First-principles data

Calculations on D022 Al3Ti (I4/mmm, No. 139) (+0.8% uniaxial strain along [001]) with GGA-PBEsol yield a DOS within ~0.2 eV of EF of 0.420 states/eV per atom, an average band velocity magnitude at EF of 4.747 10⁵ m/s, a ħω_p (directional average) of 4.285 eV, a free-carrier plasma energy in the ab plane of 4.431 eV, a ħω_p,c of 3.979 eV and a directionally averaged resistivity–mean free path product of 14.37 10⁻¹⁶ Ω m².
Calculations on Hf2Au (I4/mmm) with r²SCAN yield a DOS within ~0.2 eV of EF of 0.308 states/eV per atom, an average band velocity magnitude at EF of 5.520 10⁵ m/s, a ħω_p (directional average) of 3.817 eV, a free-carrier plasma energy in the ab plane of 4.079 eV, a ħω_p,c of 3.229 eV and a directionally averaged resistivity–mean free path product of 22.02 10⁻¹⁶ Ω m².
Calculations on NbSiC2 (R3m, No. 160) with GGA-PBE yield a DOS within ~0.2 eV of EF of 0.462 states/eV per atom and an average band velocity magnitude at EF of 3.360 10⁵ m/s.
Calculations on InSc3 (Pm-3m, No. 221) with r²SCAN yield a DOS within ~0.2 eV of EF of 1.784 states/eV per atom, an average band velocity magnitude at EF of 1.932 10⁵ m/s, a ħω_p (directional average) of 3.298 eV and a directionally averaged resistivity–mean free path product of 11.02 10⁻¹⁶ Ω m².
Calculations on AuCd-type IrMo with revTPSS (remark: doubtful: the average over energy may be far from the value at the Fermi level itself, and can even change the other way) yield a DOS within ~0.2 eV of EF of 0.666 states/eV per atom.
Calculations on Al3Cu2 (P-3m1, No. 164) with GGA-PBE yield a DOS within ~0.2 eV of EF of 0.257 states/eV per atom.
With LDA (VWN), we obtain for InCu2Sb (P-6m2) a DOS within ~0.2 eV of EF of 0.302 states/eV per atom and an average band velocity magnitude at EF of 10.07 10⁵ m/s.
With GGA-PBEsol, we obtain for Mo3Ag (P4/mmm, No. 123) a DOS within ~0.2 eV of EF of 0.927 states/eV per atom, an average band velocity magnitude at EF of 3.476 10⁵ m/s, a VRH shear modulus G of 66.75 GPa, an E_VRH of 181.0 GPa, an elastic constant C11 of 258.5 GPa and an elastic constant C12 of 189.2 GPa.
Calculations on NiAs-type NiSe with vdW-DF2 yield a DOS within ~0.2 eV of EF of 0.784 states/eV per atom and an average band velocity magnitude at EF of 3.278 10⁵ m/s.
With r²SCAN, we obtain for Ag3LaB2 (P6/mmm, No. 191) (on the lattice of LaRh3B2) a DOS within ~0.2 eV of EF of 0.452 states/eV per atom.
Calculations on ordered Ta0.5Nb0.5B (P4/mmm, No. 123) (on the lattice of TaNbC2) with optB88-vdW yield a DOS within ~0.2 eV of EF of 0.189 states/eV per atom and an average band velocity magnitude at EF of 5.800 10⁵ m/s.
With GGA-PBEsol, we obtain for AlB2-type TiB2 (P6/mmm) (-4.5% biaxial strain in the (0001) plane) a DOS within ~0.2 eV of EF of 0.112 states/eV per atom, a ħω_p (directional average) of 4.063 eV, a free-carrier plasma energy in the ab plane of 4.093 eV, a ħω_p,c of 4.001 eV, a directionally averaged resistivity–mean free path product of 21.29 10⁻¹⁶ Ω m² and a product of resistivity and electron mean free path in the ab plane of 20.65 10⁻¹⁶ Ω m².
Calculations on Ga2NP (P3m1, No. 156) (on the lattice of Al2NP) with LDA yield a DOS within ~0.2 eV of EF of 0.079 states/eV per atom.
With GGA-PBE, we obtain for Au (I4/mmm, No. 139) a DOS within ~0.2 eV of EF of 0.291 states/eV per atom, an average band velocity magnitude at EF of 13.33 10⁵ m/s, a ħω_p (directional average) of 8.737 eV, a free-carrier plasma energy in the ab plane of 8.748 eV, a ħω_p,c of 8.715 eV and a directionally averaged resistivity–mean free path product of 8.718 10⁻¹⁶ Ω m². In experiments on Au (Fm-3m), the plasma energy is 8.6 eV (Drude fit to optical data), the plasma energy is 9.03 eV (Drude fit by eye to infrared optical constants) and the plasma energy is 8.9 eV (Drude fit with constant interband permittivity).
With GGA-PBEsol, we obtain for Li2AgAl (F-43m) a DOS within ~0.2 eV of EF of 0.319 states/eV per atom, an average band velocity magnitude at EF of 10.04 10⁵ m/s, a VRH shear modulus G of 31.17 GPa, an E_VRH of 79.06 GPa, an elastic constant C11 of 75.41 GPa and an elastic constant C12 of 47.65 GPa.
With AM05, we obtain for B2 YMg (+2.4% uniaxial strain along [110], other dimensions held) a DOS within ~0.2 eV of EF of 1.252 states/eV per atom, an average band velocity magnitude at EF of 2.948 10⁵ m/s, a ħω_p (directional average) of 3.851 eV, a directionally averaged resistivity–mean free path product of 11.40 10⁻¹⁶ Ω m², an elastic strain energy of 3.997 meV atom⁻¹ and a stress along the uniaxial loading direction (positive for tension) of 2.041 GPa.